Within HSE, MgGeO3 (Pbca) (-2.25% biaxial strain in the (001) plane) (remark: without LO-TO splitting) is found to have a top optical phonon of 943 cm-1. As measured, unstrained MgGeO3 (Pbca) has a highest zone-centre phonon of 903 cm⁻¹ (powder, micro-Raman spectroscopy).

ordered ScTa<sub>0.5</sub>Nb<sub>0.5</sub>O<sub>4</sub> (P2) was studied in MACE-MPA-0+D3(BJ) (machine-learned potential) (remark: without LO-TO splitting), where its top optical phonon equals 806 cm-1.

Within GGA-PBEsol, Ni<sub>2</sub>Mo<sub>3</sub>Nb<sub>3</sub> (P4mm) (remark: without LO-TO splitting) is found to have a top optical phonon of 263 cm-1.

Ir<sub>6</sub>AgRh (P4/mmm) was studied in HSE12s (remark: without LO-TO splitting), where its top optical phonon equals 231 cm-1.